C26H20N2O4S4 (C2/c): theory against experiment

Volume. Calculations give 10.7 Å³/atom with rVV10 and 10.73 Å³/atom with r2SCAN+D3(BJ). Experiment gives 11.32 Å³/atom (293 K, diffraction).